First-principles data

According to PBEsol, the (010) surface of IrPt [Pmmn] (5.8 Å film) has an electronic DOS in a window of about ±0.2 eV centered on the Fermi energy of 1.526 states/eV per atom.
According to r²SCAN, In2GaAlO6 [P-6m2] has a theoretical widest DOS gap near the Fermi level E$_F$ of 2.469 eV and a theoretical energy gap between occupied and unoccupied states of 2.469 eV.
According to PBEsol, the (100) facet of D0a Ni$_3$Ta (slab thickness = 8.5 Å) (remark: doubtful: it includes the strain energy of another functional's geometry) has a surface energy σ of 2.82 J/m2.
At the LDA level, the (110) surface of IrSbS [Pmn21] (12.1 Å film) shows a mean NN distance of 2.397 Å, a slab thickness between the outermost nuclei of 10.39 Å and a closest atom–atom distance of 2.254 Å.
At the PBEsol level, the (110) facet of LiNaSe [F-43m, #216] (slab thickness = 9.2 Å) (remark: doubtful: the cells may differ in a second way, such as a distortion that only some of them made, so their differences needn't come from the stated change) shows an electron affinity (EA) of 2.12 eV.
Experiment gives Al2O5Si (Pnma) a band gap of 9.1 eV (single crystal, XPS valence edge plus core-level electron energy loss onset). At the PBE level, Al$_2$O$_5$Si [Cmcm, #63] shows a theoretical direct band gap of 5.720 eV.
At the rev-vdW-DF2 level, Br substituting for S (site 2 of 3) in ZrTi2S6 [P-3m1] (16.7% Br) (remark: doubtful) shows a total spin moment per cell of 0.241 Bohr magnetons and a largest on-site spin moment of 0.117 Bohr magnetons.
At the PBE level, Al$_3$Co$_4$Ga [Im-3m, #229] shows an electronic DOS in a window of about ±0.4 eV centered on the Fermi energy of 0.482 states/eV per atom, a Hill-averaged shear modulus G$_H$ of 101.4 GPa, an isotropic Young's modulus in the Voigt–Reuss–Hill (VRH) scheme of 256.1 GPa, a maximum zone-centre phonon frequency ω$_{max}$ of the modelled cell of 373.9 cm-1, a CoGa–CoAl mixing energy (Pm-3m endmembers as reference) of -0.199 meV/atom and a Poisson's ratio (Voigt–Reuss–Hill average) of 0.263.
At the LDA level, the (001) facet of ZrS (zirconium monosulfide) [P4/nmm, #129] (slab thickness = 5.4 Å) shows a WF of 3.44 eV.
At the PBE level, Zn$_\text{Ga}$ in AlAs$_3$BGa [P3m1, #156] (substituted fraction x = 1/9) shows a substitution energy E$_{sub}$ of 0.54 eV.
At the PBE level, the (100) facet of CoMoNiSi$_6$ [I4mm, #107] (slab thickness = 5.5 Å) shows a theoretical VBM–CBM gap of 0.00 eV.
At the PBEsol level, the (110) facet of BiInIr [F-43m, #216] (slab thickness = 9.1 Å) shows an electronic DOS in a window of about ±0.2 eV centered on the Fermi energy of 0.553 states/eV per atom.
According to PET-MAD-S 1.6 (machine-learned potential), Ta$_\text{Ti}$ (site 3 of 3) in Si$_4$Ti$_3$V [Pmmm, #47] (substituted fraction x = 1/12) has a substitution energy E$_{sub}$ of 0.76 eV.
According to GFN1-xTB (tight binding), In2Ga3AlP6 [Cm] has a bulk modulus K of 71 GPa.
At the WC level, a two-dimensional (2D) nanosheet of GeSb$_2$Te$_4$ (GST-124) (remark: doubtful) shows an electron affinity (EA) of 4.10 eV.
At the PBEsol level, the (100) surface of HfTiO4 [I-4m2] (3.9 Å film) shows a surface energy σ of 0.73 J/m2.